{"formula": "monoclinic K₆H₄ClF", "sg": "C2/m", "xc": "GW (G0W0@r²SCAN)", "calculated smallest direct gap [eV]": 6.422}
{"formula": "Na2I3BrF2", "sg": "I4mm", "xc": "HSE", "calculated smallest direct gap [eV]": 1.948}
{"formula": "21R-SiC", "case": "+6.75% shear strain between [1-100] and [0001]", "xc": "MS1", "calculated smallest direct gap [eV]": 3.132, "experiment": "unstrained SiC (3C, F-43m): smallest direct gap 6.0 eV (298 K)"}
{"formula": "hexagonal ZnCdSSe", "sg": "P6₃mc", "case": "-1% biaxial strain in the (10-10) plane", "xc": "r²SCAN0", "calculated smallest direct gap [eV]": 3.180, "experiment": "Cd0.5Zn0.5S0.5Se0.5 (wurtzite, P63mc): band gap 2.45 eV (film, 300 K, optical transmission)"}
{"formula": "alpha-As₂Te₃", "xc": "rev-vdW-DF2", "calculated smallest direct gap [eV]": 0.443, "experiment": "band gap 1.0 eV (298 K)"}
{"formula": "trigonal CrW₂Se₄Te₂", "sg": "P3m1", "xc": "HSE03", "calculated smallest direct gap [eV]": 1.010}
{"formula": "triclinic C₂₂H₁₉NOSe", "sg": "P1", "case": "at 2 GPa", "xc": "HSE06+D3(BJ)", "remark": "doubtful: the cell isn't fully relaxed", "calculated smallest direct gap [eV]": 3.063}
{"formula": "C17H22B10", "sg": "P-1", "xc": "HSE06+D3(BJ)", "remark": "doubtful: the cell isn't fully relaxed", "calculated smallest direct gap [eV]": 2.834, "hole effective mass mh* harmonically averaged over directions [m0]": 5.325}
{"formula": "tetragonal Ca₃SbBrCl₂", "sg": "P4/mmm", "xc": "GGA-PBEsol", "calculated smallest direct gap [eV]": 1.566}
{"formula": "monoclinic C₂H₂Cl₄", "sg": "P2₁/c", "case": "at 1 GPa", "xc": "MN12-SX", "calculated smallest direct gap [eV]": 6.703}
{"formula": "Mg2CdSn3O6", "sg": "Cm", "case": "+4.5% shear strain between [100] and [010]", "xc": "HSE06+D3", "calculated smallest direct gap [eV]": 2.640, "hole effective mass mh* harmonically averaged over directions [m0]": 0.845, "ΔE vs. the undeformed cell [meV/atom]": 0.945, "shear stress σs [GPa]": 0.436}
{"formula": "CsRbLi2GeO4", "sg": "P-1", "case": "on the lattice of CsRbLi2SiO4", "xc": "mBJ", "calculated smallest direct gap [eV]": 6.150}
{"formula": "monoclinic V₂Ca₃O₈", "sg": "C2/m", "case": "-2.25% uniaxial strain along [010]", "xc": "r²SCAN", "calculated smallest direct gap [eV]": 4.013, "experiment": "unstrained V2Ca3O8 (R3c): optical gap 3.55 eV (powder, UV-vis diffuse reflectance onset)"}
{"formula": "InGa3Al4As8", "sg": "C2", "case": "at 3 GPa", "xc": "vdW-DF-C09", "calculated smallest direct gap [eV]": 1.055}
{"formula": "CsRbLa2O4", "sg": "P-6m2", "xc": "DSH", "calculated smallest direct gap [eV]": 5.777}
{"formula": "KAlO2", "sg": "P63/mmc", "xc": "HSE", "calculated smallest direct gap [eV]": 6.403}
{"formula": "NaCaLuF6", "sg": "P3", "xc": "MVS", "calculated smallest direct gap [eV]": 8.533}
{"formula": "Sr2ZrTiO6", "sg": "P4/mmm", "case": "on the lattice of Ca2ZrTiO6", "xc": "DD-r²SCANH", "calculated smallest direct gap [eV]": 4.260}
{"formula": "trigonal SnSeO", "sg": "P3₁", "case": "+1% biaxial strain in the (0001) plane, other dimensions held", "xc": "mTASK", "calculated smallest direct gap [eV]": 2.598}
{"formula": "tetragonal ZnCuAgGeTe₄", "sg": "I4̄", "case": "+1% biaxial strain in the (001) plane", "xc": "HSE", "remark": "doubtful", "calculated smallest direct gap [eV]": 0.342}
{"formula": "monoclinic La₄H₁₁F", "sg": "Cm", "xc": "AM05", "calculated smallest direct gap [eV]": 2.140}
{"formula": "trigonal Pb₂Zn₂SSe₃", "sg": "P3m1", "xc": "GGA-PBEsol", "calculated smallest direct gap [eV]": 1.292}
{"formula": "triclinic C₅H₉NO₆S", "sg": "P1̄", "xc": "r²SCAN+D3(BJ)", "calculated smallest direct gap [eV]": 3.591}
{"formula": "alpha-quartz SiO₂", "case": "+4.5% shear strain between [0001] and [11-20]", "xc": "HSE", "calculated smallest direct gap [eV]": 7.958, "hole effective mass mh* harmonically averaged over directions [m0]": 2.478, "ΔE vs. the undeformed cell [meV/atom]": 4.358, "shear stress σs [GPa]": 2.355, "experiment": "unstrained SiO2 (P42/mnm): optical gap 8.75 eV (single crystal, 290 K, optical absorption threshold)"}
{"formula": "tetragonal Ga₅P₂As₃", "sg": "I4̄m2", "xc": "HSE", "calculated smallest direct gap [eV]": 1.907, "experiment": "GaAs0.6P0.4 (alloy, F-43m): band gap 1.91 eV (300 K)"}
{"formula": "monoclinic Sr₂SiS₄", "sg": "P2₁/m", "xc": "DD-r²SCANH", "calculated smallest direct gap [eV]": 4.889, "experiment": "band gap 4.35 eV (monoclinic P21/m, powder, diffuse reflectance)"}
{"formula": "trigonal CdLi₂STe", "sg": "P3m1", "xc": "HSE", "calculated smallest direct gap [eV]": 2.489}
{"formula": "trigonal PdCsO₆Br", "sg": "P312", "case": "+1.5% biaxial strain in the (11-20) plane", "xc": "DD-r²SCANH", "calculated smallest direct gap [eV]": 3.838}
{"formula": "trigonal Zn₇CdO₈", "sg": "P3m1", "xc": "r²SCAN50", "calculated smallest direct gap [eV]": 4.886}
{"formula": "orthorhombic Li₂Na₂TlRb₃Te₄", "sg": "Fmm2", "xc": "r²SCAN", "calculated smallest direct gap [eV]": 2.506}
{"formula": "tetragonal Cd₂Pb₃S₅", "sg": "I4/mmm", "case": "+0.75% biaxial strain in the (100) plane", "xc": "DFT-LDA", "calculated smallest direct gap [eV]": 0.620}
{"formula": "Ga2In4P5As", "sg": "P3m1", "xc": "evGW@r²SCAN", "calculated smallest direct gap [eV]": 1.063}